How well do first-principles methods describe CsCl-type CeHg (Pm-3m)?

Volume. Calculations give 28.65 Å³/atom with r²SCAN. Measurements give 27.61 Å³/atom (diffraction).